First-principles data

## Ni2Pt3Co3 [Fmmm]
r²SCAN results
volume: 12.8 Å^3/atom

## BaHfN2 [P4/nmm]
GAM results
volume: 18.4 Å^3/atom

## Al3GaAsSb3 [P3m1], +2.4% strain applied along the [0001] axis
optB88-vdW results
volume: 29.6 Å^3/atom

## KCuAgBiCl6 [R3]
PET-OMAD-S (machine-learned potential) results
volume: 28.3 Å^3/atom

## WMn2 [C2/m]
r²SCAN results
remark: doubtful
volume: 13.4 Å^3/atom

## Ru2W3NbC3 [P3m1]
r²SCAN results
volume: 12.5 Å^3/atom

## Al7Ru [Fmmm]
r²SCAN results
volume: 15.0 Å^3/atom

## Y3As2Bi [P-3m1]
r2SCAN+D3(BJ)-ATM results
volume: 26.5 Å^3/atom

## NbO-type tungsten mononitride
PBEsol results
volume: 11.4 Å^3/atom
experiment: WN (P-6m2): volume = 10.23 Å³/atom (diffraction)

## CaNb2O6 [C2/m]
PBEsol results
volume: 13.6 Å^3/atom
experiment: CaNb2O6 (Pbcn): volume = 12.41 Å³/atom (diffraction)

## L12 Ir3Ti, under 20 GPa pressure
OFR2 results
volume: 13.4 Å^3/atom
experiment: Ir3Ti (Pm-3m) at ambient pressure: volume = 14.36 Å³/atom (diffraction)

## W2Nb2VTaC6 [Amm2]
BEEF-vdW results
volume: 10.7 Å^3/atom

## KRbMg3GeP4 [P2]
PBEsol results
volume: 24.6 Å^3/atom

## ScAlPAs [Cm]
HSE06 results
volume: 24.4 Å^3/atom

## LaPtGe2Si [I4mm]
rev-vdW-DF2 results
volume: 20.2 Å^3/atom

## ZnN6 [P21/c], +0.75% strain applied along the [010] axis
r2SCAN+D3(BJ)-ATM results
volume: 13.6 Å^3/atom